{"compound": "HfIrSn", "space_group": "F-43m", "method": "PBEsol", "mass per unit volume [g/cm3]": 13.01, "total DOS at the Fermi energy [per eV per atom]": 1.32}
{"compound": "BaLa2FeS5", "space_group": "I4/mcm", "method": "PBE", "net magnetic moment μ [μ_B/atom]": 0.00}
{"compound": "Cs2NaAs7", "space_group": "P2_1", "method": "r2SCAN+rVV10", "mass per unit volume [g/cm3]": 4.15, "formation energy with respect to competing phases [meV/atom]": 12, "cohesive energy per atom [eV atom⁻¹]": 2.86}
{"compound": "Ta2NbNi3B3", "space_group": "Amm2", "method": "PBE", "net magnetic moment μ [μ_B/atom]": 0.00}
{"compound": "NaSbO", "space_group": "P2_1/m", "method": "r2SCAN", "formation enthalpy [eV atom⁻¹]": -1.21}
{"compound": "Zr6AgAu", "space_group": "Pm-3", "method": "r2SCAN", "mass per unit volume [g/cm3]": 8.37, "formation energy with respect to competing phases [meV/atom]": 34, "cohesive energy per atom [eV atom⁻¹]": 5.24, "total DOS at the Fermi energy [per eV per atom]": 1.13}
{"compound": "NiO(OH)", "space_group": "Cm", "method": "r2SCAN+U+rVV10", "mass per unit volume [g/cm3]": 4.71, "formation energy with respect to competing phases [meV/atom]": 45, "experiment": "NiO(OH) (β): density 4.68 g/cm³"}
{"compound": "NaBiHf2O6", "space_group": "Pc", "method": "r2SCAN", "net magnetic moment μ [μ_B/atom]": 0.00}
{"compound": "KPd2O3", "space_group": "R-3m", "method": "HSE06+D3", "formation enthalpy [eV atom⁻¹]": -0.79}
{"compound": "CsBiP2S6", "space_group": "P21", "method": "r2SCAN+rVV10", "net magnetic moment μ [μ_B/atom]": 0.00}
{"compound": "Tl2CdTe2", "space_group": "Ibam", "method": "r2SCAN+rVV10", "computed direct gap Eg^dir [eV]": 1.30}
{"compound": "MnSc2TaN4", "space_group": "Cmcm", "method": "r2SCAN", "net magnetic moment μ [μ_B/atom]": 0.00}
{"compound": "Eu2HfO5", "space_group": "Imm2", "method": "r2SCAN", "net magnetic moment μ [μ_B/atom]": 1.50}
{"compound": "Li2FeO3", "space_group": "Cc", "method": "r2SCANh", "r²SCANh bandgap Eg [eV]": 1.36, "offset of the lowest direct bandgap above the fundamental bandgap with the r2SCANh hybrid functional [eV]": 0.03}
{"compound": "MgIn2Te2I2", "space_group": "P3m1", "method": "r2SCAN+rVV10", "mass per unit volume [g/cm3]": 5.10, "formation energy with respect to competing phases [meV/atom]": 7, "cohesive energy per atom [eV atom⁻¹]": 2.91}
{"compound": "La2Cr2O3Se2", "space_group": "I4/mmm", "method": "r2SCAN", "mass per unit volume [g/cm3]": 6.19, "formation energy with respect to competing phases [meV/atom]": 57, "cohesive energy per atom [eV atom⁻¹]": 5.62}
{"compound": "Hg3AsSe4Br", "space_group": "P63mc", "method": "r2SCAN+rVV10", "formation enthalpy [eV atom⁻¹]": -0.30}
{"compound": "monoclinic Nb6C5", "method": "PBE", "V/N [Å3/atom]": 12.3, "experiment": "volume 12.00 Å³/atom (diffraction)"}
{"compound": "CsSrH3", "space_group": "Pm-3m", "system": "start: HSE06", "method": "derived from G0W0 from HSE06", "band gap increase from HSE06 to G0W0 [eV]": 1.82}
{"compound": "Li2Sr2BN3", "space_group": "R-3m", "method": "the RPA on formation and cohesion (on PBEsol's orbitals)", "RPA-calculated E_form [eV atom⁻¹]": -0.83, "E_coh (RPA) [eV atom⁻¹]": 4.07}
{"compound": "potassium hexachlorotechnetate(IV) (K2TcCl6)", "space_group": "Fm-3m", "method": "HSE06", "computed direct gap Eg^dir [eV]": 3.26}
{"compound": "YZnF5", "space_group": "I-4m2", "method": "PBE", "net magnetic moment μ [μ_B/atom]": 0.00}
{"compound": "LiCdCoF6", "space_group": "C2/c", "method": "r2SCAN+U", "maximum on-site magnetic moment [μ_B]": 3.15, "saturation magnetization [T]": 0.00, "energy of the lowest non-ferromagnetic order relative to the ferromagnetic state [meV per magnetic atom]": -2}
{"compound": "CsFeO3", "space_group": "P63/mmc", "method": "r2SCAN+U", "mass per unit volume [g/cm3]": 4.62, "formation energy with respect to competing phases [meV/atom]": 105}